{"compound": "LaMg₄Ni", "space_group": "Pmma", "method": "r²SCAN", "V/N [A^3/atom]": 23}
{"compound": "Rh18Zn10AlB8", "space_group": "P4/mbm", "method": "r²SCAN", "V/N [A^3/atom]": 12}
{"compound": "MgB4", "space_group": "Pnma", "method": "r²SCAN", "V/N [A^3/atom]": 9, "lab value": "volume 9.04 Å³/atom (diffraction)"}
{"compound": "Ba₈Pt₅", "space_group": "Amm2", "method": "r²SCAN", "V/N [A^3/atom]": 35}
{"compound": "TbBr3", "space_group": "P63/mmc", "method": "r2SCAN+rVV10", "V/N [A^3/atom]": 38}
{"compound": "pyrochlore Y₂Cr₂O₇", "method": "r²SCAN", "V/N [A^3/atom]": 11}
{"compound": "Sc₂Mg₄Co", "space_group": "I4/mmm", "method": "r²SCAN", "V/N [A^3/atom]": 21}
{"compound": "FeSc7W12O48", "space_group": "P1", "method": "r²SCAN", "V/N [A^3/atom]": 18}
{"compound": "Sr₃Pt₃Zn₂", "space_group": "Cmcm", "method": "r²SCAN", "V/N [A^3/atom]": 23}
{"compound": "SrCaCuGe₃", "space_group": "Fmmm", "method": "r2SCAN+rVV10", "V/N [A^3/atom]": 22}
{"compound": "MgHgCd2S4", "space_group": "I-42m", "method": "HSE06+D3", "V/N [A^3/atom]": 24}
{"compound": "FeGa₈Si₇O₂₈", "space_group": "P1", "method": "PBE0", "V/N [A^3/atom]": 11}